{"formula": "corundum-type diindium trisulfide", "case": "+1% equibiaxial strain in (10-10)", "xc": "PET-MAD-S 1.6+D3(BJ) (machine-learned potential)", "mean atomic volume [Å3/atom]": 22.2, "experiment": "unstrained In2S3 (R-3c): volume 21.83 Å³/atom (diffraction)"}